In the lab, InSe (R3m) shows a formation enthalpy of -118 kJ/mol (at 298 K). r2SCAN+rVV10 predicts that trigonal InSe (indium(II) selenide) [P3m1, #156] has a formation enthalpy of -0.51 eV/atom.